Simulation summary

According to r2SCAN, of the electrons alone, at long wavelengths, the gallium tantalum niobium oxide Ga₂TaNb₃O₁₂ [No. 12] has a double refraction of 0.584 and a refractive index n of 2.647.

According to DFT (r2SCAN), BiInS3 [Pnma] has a total (electronic + ionic) dielectric constant of 29.

According to hybrid DFT (HSE06), Sr2AlNbO6 [Fm-3m] (temperature: 300) has a c-axis κl at T = 300 K obtained by solving the BTE at the HSE06 level of 9.38 W/(m·K).

According to r2SCAN+rVV10, the lanthanum bismuth oxide La₂BiO₂ [No. 64] has a theoretical direct gap Eg^dir of 0.57 eV.

At the r2SCAN, harmonic level, Co4Be2GeSi [P4/mmm] shows a softest optical mode frequency at the Γ point (r2SCAN, negative for an unstable mode) of 180 cm^-1, an ω_max(Γ) (r2SCAN, no LO-TO splitting) of 477 cm^-1, a min. cell-doubling phonon freq. (r2SCAN, imaginary as negative) of 121 cm^-1, a largest imaginary phonon frequency (r2SCAN, given as negative, 0 if none) of 0 cm^-1, a max. phonon freq. (r2SCAN) of 477 cm^-1 and a r²SCAN mean phonon frequency of 297 cm^-1.

At the hybrid DFT (HSE06) level, GeSeS [Pmmn] shows an electron complexity factor (HSE06) of 1, a minimum eigenvalue of the electron effective mass tensor at the HSE06 level of 0.16 m₀, a me* (HSE06, heaviest direction) of 0.27 m₀, a minimum vertical separation between the two lowest conduction bands near the CBM (HSE06) of 0.82 eV, an assured n-type complexity factor calculated with the HSE06 hybrid functional of 1 and an assured m*_DOS,e (HSE06) of 0.21 m₀.

At the AMSET without the carriers' screening of phonons (r2SCAN's bands fitted to HSE06's, with spin-orbit coupling) level, the silver scandium telluride AgScTe₂ [No. 156] (temperature: 900, bands: hse06, carriers: electrons, doping: 19) shows an n-type Seebeck coefficient S (10¹⁹ cm⁻³, 900 K, AMSET) of -534 uV/K, an AMSET power factor at 900 K and optimal electron doping of 21.4 μW/(cm K²), a maximum n-type power factor along the best axis at 900 K (AMSET) of 29.2 μW/(cm K²), a thermoelectric power factor (PF) anisotropy ratio, best/worst axis, with electron doping optimised for the best axis (AMSET, T = 900 K) of 4.9 and a peak dimensionless figure of merit for electron carriers at 900 K with an assumed phonon thermal conductivity κph of 1.16.

At the hybrid DFT (HSE06) level, BaSnF6 [R-3] (temperature: 300) shows a c-axis κl at T = 300 K obtained by solving the BTE at the HSE06 level of 1.09 W/(m·K).

According to DFT (r2SCAN), PoO₂ [No. 205] has a net spin moment of 0.0 μB/atom.

At the DFT (r2SCAN) level, Ti₉O₂N₄ [No. 165] shows a spectral width of the hyperbolic region of 0.00 eV, a chroma in the L*a*b* color space of 2, a CIELAB L* of 75, an a* (CIE 1976 L*a*b*) of 0.00, a yellowness (b*) of 2 and a plasma energy (minimum over polarisation directions) of 2.71 eV.

At the r2SCANh level, Ba₃Nb₅O₁₄N [No. 1] shows a theoretical direct gap Eg^dir of 2.29 eV, a theoretical SOC-corrected band gap of 2.29 eV, a crystal density of 5.73 g/cm3 and an energy relative to competing phases of 27 meV per atom.

At the DFT (r2SCAN) level, the (210) Ga₄GeSe₄ surface [No. 205] shows a γ_surf of 0.6 J m⁻².

According to DFT (r2SCAN), the (100) surface plane of barium lead oxide Ba₆PbO₈ [No. 225] has a γ_surf of 0.4 J m⁻².

At the DFT (r2SCAN) level, TaW₄SiB₂ [No. 140] shows a net spin moment of 0.0 μB/atom.

According to G0W0@r2SCAN, the gallium molybdenum nitride Ga₂MoN₄ [No. 148] has a theoretical Eg,dir − Eg (G0W0, no excitonic effects) of 0.00 eV.

According to HSEsol, the magnesium indium selenide MgIn₄Se₇ [No. 4] has a theoretical direct gap Eg^dir of 1.63 eV, a theoretical SOC-corrected band gap of 1.58 eV, a crystal density of 5.09 g/cm3 and an energy relative to competing phases of 19 meV per atom.

At the DFT (r2SCAN) level, SiC [No. 164] shows an E_form of -0.1 eV atom⁻¹. When SiC (phase not stated) is measured, the formation enthalpy is -65.3 kJ/mol (298 K, marked uncertain).

According to DFT (r2SCAN), the indium niobium oxide InNbO₃ [No. 221] has a theoretical electronic band gap of 0.0 eV.

According to DFT (r2SCAN), TmHS [P-6m2] (remark: 4f moments left out) has a net spin moment of 0.0 μB/atom.

At the DFT (r2SCAN) level, Mg4PdPt [I422] shows a net spin moment of 0.0 μB/atom.

At the hybrid DFT (HSE06) level, the calcium zinc arsenide CaZn₂As₂ [No. 164] shows a theoretical direct gap Eg^dir of 1.28 eV.

According to DFT (PBEsol), Hf2B2N [R-3m] has a net spin moment of 0.0 μB/atom.

At the r2SCAN+rVV10 level, Hf5AuBi2 [I4/mcm] shows an E_form of -0.3 eV atom⁻¹.

According to DFT (r2SCAN), Li2MgCdP2 [P-4m2] has a mean atomic volume of 18 Å³ per atom.

According to DFT (r2SCAN), NH6AsO4 [I-42d] has a mean atomic volume of 9 Å³ per atom. When NH6AsO4 (I-42d) is measured, the volume is 9.53 Å³/atom (diffraction).

According to hybrid DFT (HSE06), the silver cadmium vanadium oxide AgCdVO₄ [No. 62] has a lattice thermal conductivity along the a axis at 300 K from the Boltzmann transport equation with HSE06 of 1.24 W/(m·K), a lattice contribution to the thermal conductivity along b at 300 K (Boltzmann transport, HSE06 hybrid functional) of 1.34 W/(m·K), a c-axis κl at T = 300 K obtained by solving the BTE at the HSE06 level of 1.01 W/(m·K), a phonon mean-free-path at a normalised accumulated thermal conductivity of 0.5 at 300 K (Peierls–Boltzmann equation, HSE06) of 4.2 nm, a κL,avg (300 K, isotopically pure, BTE, HSE06) of 1.20 W/(m·K) and a Γ_4ph/Γ_total of heat-carrying modes (300 K, BTE, HSE06) of 17.0 %.

According to DFT (r2SCAN), ScTi2O4N [Cmcm] has an E_form of -3.1 eV atom⁻¹.

At the a learned potential, on a structure that the potential relaxed and DFT didn't level, the rhodium palladium arsenide RhPdAs [No. 216] shows a MLIP-relaxed volume (no DFT relaxation) of 15.73 Å³ per atom, a ΔEf with both energy and relaxation from an ML potential instead of DFT of -0.404 eV atom⁻¹ and a MLIP energy above competing phases (MLIP-relaxed structure, no DFT relaxation) of 122 meV per atom.

At the DFT (r2SCAN) level, RbMoF4 [P21/c] shows an E_form of -2.8 eV atom⁻¹.

According to Boltzmann equation in r2SCAN+U, NiMn(BO₃)₂ [No. 148] (temperature: 300) (remark: without scattering by spins) has an average lattice thermal conductivity at 300 K (r2SCAN+U) of 23.9 W/(m·K), a minimum over directions of the lattice thermal conductivity κl at 300 K from Boltzmann transport using r2SCAN with a Hubbard U correction of 18.76 W/(m·K) and a lattice thermal conductivity anisotropy κ_max/κ_min at 300 K (r2SCAN+U, BTE) of 1.41.

At the r2SCAN+U level, Tl₂Ti₂GeMoO₁₀ [No. 33] shows a crystal density of 5.49 g/cm3 and an energy relative to competing phases of 48 meV per atom.

According to DFT (r2SCAN), the manganese cobalt silicide MnCoSi₄ [No. 64] has a shear elastic modulus of 137 GPa and a Young's modulus of 331 GPa.